* In3AlP3Sb in Pmm2: HSE06 hybrid DFT lowest optical phonon at the zone centre (negative if imaginary) 64.08 cm⁻¹
* MgTaIrZn in F-43m: DFT (PBEsol) bulk modulus 178 GPa
* PF₃ in Ama2, #40, at 2 GPa: r²SCAN+D3(BJ)-ATM volume 15 Å³ per atom
* PtNiSe4 in C2/m, on the lattice of PtNiS4: SCAN+rVV10 density of states within about 0.2 eV of the Fermi level 0.399 states/eV per atom
* KNbTe₂ in P-6m2, #187: DFT (PBEsol) calculated band gap 0.6 eV
* FeIr5 in Cmmm, +2.4% uniaxial strain along [100]: DFT (PBEsol) volume 14 Å³ per atom
* Zr₂InN in R-3m, #166: rev-vdW-DF2 formation energy -1.2 eV per atom
* Ta2Pd in P4/nmm, +0.75% shear strain between [001] and [100]: rMS-RPBEl density of states within about 0.2 eV of the Fermi level 0.809 states/eV per atom
* Li3AgCl4 in R3m: DFT (PBEsol) volume 21 Å³ per atom
* HgNi in Pm-3m, #221, -1.5% biaxial strain in the (001) plane: HISS density of states within about 0.2 eV of the Fermi level 0.357 states/eV per atom, mean Fermi velocity 9.591 10⁵ m/s, energy relative to the unstrained cell -0.735 meV/atom, mean in-plane stress, positive in tension -0.019 GPa
* SrRhGa in P4/nmm, #129: PBEsol+DMFT largest lasting moment of a d shell in the paramagnet 0.000 μB, largest instantaneous moment of a d shell 1.111 μB, mass enhancement of the quasiparticles 1.030
* B2CSe in I-42d: PET-OMat-S (machine-learned potential) lowest optical phonon at the zone centre (negative if imaginary) 240.5 cm⁻¹, mean lattice thermal conductivity at 300 K 61.57 W/(m K), lattice thermal conductivity across the c axis at 300 K 59.13 W/(m K), lattice thermal conductivity along the c axis at 300 K 66.44 W/(m K), mean lattice thermal conductivity at 300 K with a single isotope of each element 70.31 W/(m K)
* Cs₂SiP₂ in Ibam, #72: r2SCAN meta-GGA mean electronic relative permittivity 5.096, long-wavelength refractive index (mean over directions) 2.257
* ilmenite TiFeO3 in R-3: r2SCAN meta-GGA volume 10 Å³ per atom [observed: volume = 10.53 Å³/atom (diffraction)]
* CaBiAlO₄ in C2/m, #12: r²SCAN-L mean electron effective mass 0.60 electron masses
* Tl₃OI in Pm-3m, #221: DFT-LDA calculated band gap 0.0 eV
* IrCuZnSn in I-4m2, #119: optPBE-vdW calculated band gap 0.0 eV
* Zr₂SnS₆ in C2/m, #12, on the lattice of Zr2TiS6: r²SCAN+rVV10 (remark: without LO-TO splitting) highest zone-center phonon frequency 356 cm⁻¹
* TaMoRu₃Co₃ in P4mm, #99: DFT (PBEsol) (remark: without LO-TO splitting) highest zone-center phonon frequency 243 cm⁻¹
* NaIn₃P₂Se₂ in P-4m2, #115: HSE06 hybrid DFT volume 28 Å³ per atom
* YCoAl₂ in Cmcm, #63, +1.5% uniaxial strain along [100]: PET-OMat-S (machine-learned potential) lowest optical phonon at the zone centre (negative if imaginary) 113.9 cm⁻¹
* ordered ZnSe₀.₁₂₅Te₀.₈₇₅ in P3m1, #156, -3% biaxial strain in the (10-10) plane, other dimensions held: r2SCAN meta-GGA lowest optical phonon at the zone centre (negative if imaginary) 20.08 cm⁻¹
* Rb2CdFCl3 in Immm: r²SCAN+D3(BJ) volume 27 Å³ per atom
* Nb2S in P4/nmm: GFN1-xTB (tight binding) (remark: doubtful: it relaxed to a cell whose proportions differ from the given one's by over 8%; without LO-TO splitting) highest zone-center phonon frequency 242 cm⁻¹